{"formula": "C₄H₅BrClN₃", "sg": "P1̄", "case": "at 1 GPa", "xc": "rVV10", "average volume per atom [Å^3/atom]": 11.2, "observed": "C4H5BrClN3 (P-1) at ambient pressure: volume = 11.97 Å³/atom (158 K, diffraction)"}
{"formula": "MoCoNi2Si5", "sg": "Imm2", "xc": "PET-OMat-S (machine-learned potential)", "average volume per atom [Å^3/atom]": 13.6}
{"formula": "wurtzite CdS", "sg": "P6₃mc", "case": "+0.5% uniaxial strain along [1-100]", "xc": "r²SCAN", "average volume per atom [Å^3/atom]": 25.5, "observed": "unstrained CdS (P63mc): volume = 25.12 Å³/atom (diffraction)"}
{"formula": "Co-Pd compound CoPd", "sg": "R3̄m", "case": "at 9 GPa", "xc": "MACE-MPA-0 (machine-learned potential)", "average volume per atom [Å^3/atom]": 12.9}
{"formula": "C₁₀H₁₈Br₂N₄S₂Sn", "sg": "P1̄", "case": "at 0.5 GPa", "xc": "r²SCAN+D3(BJ)", "average volume per atom [Å^3/atom]": 10.7, "observed": "C10H18Br2N4S2Sn (P-1) at ambient pressure: volume = 11.75 Å³/atom (293 K, diffraction)"}
{"formula": "TiNb15", "sg": "Pm-3m", "case": "+2.4% biaxial strain in the (110) plane", "xc": "GGA-PBEsol", "average volume per atom [Å^3/atom]": 17.6}
{"formula": "Hg₃MgS₂Se₂", "sg": "Cmm2", "xc": "r²SCAN", "average volume per atom [Å^3/atom]": 26.9}
{"formula": "SrGeS₂", "sg": "P4/mmm", "xc": "DFT-LDA", "average volume per atom [Å^3/atom]": 22.6}
{"formula": "MgZnSi", "sg": "P63/mmc", "xc": "DFT-LDA", "average volume per atom [Å^3/atom]": 16.7}
{"formula": "Zr₄AsSe₅", "sg": "C2/m", "xc": "HSE", "average volume per atom [Å^3/atom]": 23.5}
{"formula": "silver lead vanadium oxide (Ag₂PbVO₄)", "sg": "P6̄m2", "xc": "GGA-PBEsol", "average volume per atom [Å^3/atom]": 15.5}
{"formula": "GeSi₁₃", "sg": "Cm", "case": "at 1.5 GPa", "xc": "PET-OMat-S (machine-learned potential)", "average volume per atom [Å^3/atom]": 20.3}
{"formula": "UAsS", "sg": "I4/mmm", "xc": "HSE", "remark": "doubtful", "average volume per atom [Å^3/atom]": 21.5, "observed": "UAsS (P4/nmm): volume = 20.18 Å³/atom (diffraction)"}
{"formula": "Ag2ZnSiO4", "sg": "Pc", "case": "+1% biaxial strain in the (010) plane", "xc": "PET-OMAD-S (machine-learned potential)", "average volume per atom [Å^3/atom]": 12.8, "observed": "unstrained Ag2ZnSiO4 (Pc): volume = 12.98 Å³/atom (diffraction)"}
{"formula": "NiN₄H₆O₄", "sg": "C2/m", "case": "at 6 GPa", "xc": "rev-vdW-DF2", "average volume per atom [Å^3/atom]": 7.5}
{"formula": "tantalum vanadium carbide (TaV₂C₂)", "sg": "Immm", "xc": "r²SCAN", "average volume per atom [Å^3/atom]": 11.4}